First-principles data

Task: estimate the r²SCAN result for Ga₇AgSi₈O₂₈ (space group P1, No. 1).
Answer: bulk modulus 126 GPa

Task: estimate the r²SCANh result for ordered Cu₂Sn₀.₁₂₅Si₀.₈₇₅Se₂S (space group Pm, No. 6).
Answer: theoretical band gap 1.4 eV

Q: What does r²SCAN+rVV10 give for the (010) face of Al₂GaAs₃ (space group Cc, No. 9)?
A: The semilocal electron affinity is 3.75 eV and the semilocal ionisation energy is 5.47 eV.

Q: What does r²SCAN give for the (101̄7) face of SnTi₃Y₄O₁₄ (space group R3̄m, No. 166)?
A: The surface energy is 1.3 J/m2.

Task: estimate the r²SCAN, against HSE06's band edges result for interstitial Cl in BaAl4O7 (space group Pnma).
Answer: defect's donor level, below the conduction-band bottom 3.78 eV, defect's acceptor level, above the valence-band top 2.25 eV and defect's deepest level, from the nearer band edge 2.25 eV

Q: What does r²SCAN give for interstitial Zn in Pd5Si (space group C2/m) (remark: for that concentration alone, with the framework broken)?
A: The binding energy of one added Zn atom is -0.02 eV.

Q: What does r²SCAN give for V₃In₁₂PdO₂₈ (space group P1, No. 1)?
A: The shear modulus is 65 GPa and the Young's modulus is 169 GPa.

Q: What does HSE give for O3-type sodium chromium disulfide (space group R3̄m, No. 166)?
A: The theoretical least direct gap is 2.85 eV.

Q: What does r²SCAN give for Hf₃Ge₂ (space group P4/mbm, No. 127)?
A: The energy of the cheapest swap of two unlike atoms is 4.79 eV.

Q: What does r²SCAN+rVV10 give for TiScNaO₄ (space group Pmc2₁, No. 26)?
A: The magnetic moment is 0.0 μB/atom.

Task: estimate the r²SCAN result for the (101̄2) face of Nb₂CAs MAX phase.
Answer: surface energy 2.0 J/m2

Q: What does r²SCAN give for Fe₃ZrGe₂ (space group P6₃/mmc, No. 194)?
A: The formation energy is -0.3 eV/atom.

Q: What does r²SCAN give for the (011̄2) face of Sm₂C₃N₆ (space group R3̄c, No. 167) (remark: 4f levels left out)?
A: The ionization potential is 6.0 eV.

Task: estimate the HSE result for BaB2Se6 (space group Cmce).
Answer: theoretical least direct gap 2.63 eV

Measurements on Ba2GeSe4 (P21/m) find a volume of 30.72 Å³/atom (diffraction).
Q: What does r²SCAN+rVV10 give for Ba₂GeSe₄ (space group P2₁/m, No. 11)?
A: The volume is 31 Å³/atom.

Task: estimate the r²SCAN result for Ga₂Co₅Fe (space group I4/mmm, No. 139).
Answer: formation energy -0.1 eV/atom